{"formula": "CuTiLaSi", "sg": "Cmcm", "case": "treated as non-magnetic", "xc": "DFT-r2SCAN", "volumetric mass density [g/cm^3]": 5.67, "atomization energy per atom [eV atom⁻¹]": 4.82, "density of states at the Fermi energy [per eV per atom]": 0.738}
{"formula": "Sr5V6O18", "sg": "C2/m", "xc": "DFT-r2SCAN", "incompressibility [GPa]": 176}
{"formula": "Cu2PSe4F", "sg": "C2/m", "xc": "r²SCAN+rVV10", "net spin moment [μB per atom]": 0.00}
{"formula": "ZrFe4Si2", "sg": "P42/mnm", "case": "double counting: fixed, bands: r2scan, kelvin: 600", "xc": "r²SCAN+DMFT at 600 K with a fixed double counting, paramagnetic", "energy gap from paramagnetic DMFT [eV]": 0.0, "largest screened local moment along one axis from paramagnetic DMFT [Bohr magnetons]": 0.50, "largest single-axis instantaneous local moment from dynamical mean-field theory [Bohr magnetons]": 1.79}
{"formula": "Zn2GeO3", "sg": "C2/c", "xc": "DFT-r2SCAN", "cell volume per atom [Å³/atom]": 13.8}
{"formula": "Sn2GaLiP4", "sg": "I-4", "case": "(103) slab", "xc": "DFT-r2SCAN", "remark": "may be polar", "specific surface energy [J m⁻²]": 0.74}
{"formula": "TiNbFe4Sn2", "sg": "P4/mmm", "case": "(103) surface", "xc": "DFT-r2SCAN", "electron work function [eV]": 3.94}
{"formula": "Co4B6O13", "sg": "I-43m", "xc": "r²SCAN+U", "cell volume per atom [Å³/atom]": 9.1, "expt.": "volume = 9.11 Å³/atom (diffraction)"}
{"formula": "RuZrCoO6", "sg": "P2_1", "xc": "r²SCAN+U", "volumetric mass density [g/cm^3]": 6.23, "E_hull (compound itself excluded from the hull) [meV/atom]": 49}
{"formula": "InMoO3", "sg": "Pnma", "case": "start: HSE06", "xc": "G0W0 from HSE06", "G0W0 quasiparticle band gap with an HSE06 starting point [eV]": 1.06, "spin-conserving E_g^dir (G0W0/HSE06) [eV]": 1.21, "CBM exchange splitting (G0W0, HSE06 starting point) [eV]": 0.00, "valence band edge spin splitting (HSE06+G0W0) [eV]": 0.00}
{"formula": "Fe3VScLu", "sg": "P2_13", "case": "(211) slab", "xc": "DFT-r2SCAN", "specific surface energy [J m⁻²]": 1.98}
{"formula": "SnPbSe3", "sg": "Pnma", "xc": "r²SCAN+rVV10", "volumetric mass density [g/cm^3]": 6.96, "E_hull (compound itself excluded from the hull) [meV/atom]": 6, "atomization energy per atom [eV atom⁻¹]": 3.46}